Calculated properties

1. orthorhombic Ta3Ag (Cmmm, No. 65): revTPSS calculated band gap 0.00 eV
2. ZnSnSb2 (I-42d), +3.6% biaxial strain in the (001) plane, other dimensions held: LDA calculated band gap 0.00 eV [experimental value: unstrained ZnSnSb2 (I-42d): band gap = 0.4 eV]
3. LuAl (Pm-3m), +0.8% uniaxial strain along [001]: PBEsol calculated band gap 0.00 eV
4. tetragonal LaRh2PtB (P4/mmm, No. 123): HSE06 calculated band gap 0.00 eV
5. TaZr3 (Pmm2): sX-LDA calculated band gap 0.00 eV
6. monoclinic SrTaF7 (P21/m, No. 11): HSEsol calculated band gap 7.71 eV
7. GaS (R-3m): LDA calculated band gap 1.44 eV [experimental value: GaS (3-layer polytype, R-3m): band gap = 2.55 eV (film, room-temperature photoluminescence)]
8. tetragonal LaY4Cd (P4/mmm, No. 123): HSE06 calculated band gap 0.00 eV
9. orthorhombic Ba3Ti2O7 (Fmm2, No. 42), under uniaxial strain of -2.25% in the [010] direction, other dimensions fixed: HSE06 calculated band gap 3.84 eV
10. monoclinic InGaSSe2 (Cc, No. 9), -0.5% (010) biaxial strain: HISS calculated band gap 2.53 eV
11. orthorhombic Ga3AlPAs3 (Pmm2, No. 25), +3% (001) biaxial strain: r²SCAN calculated band gap 1.06 eV
12. rhombohedral MoPd4 (R-3m, No. 166): PBEsol+SOC calculated band gap 0.00 eV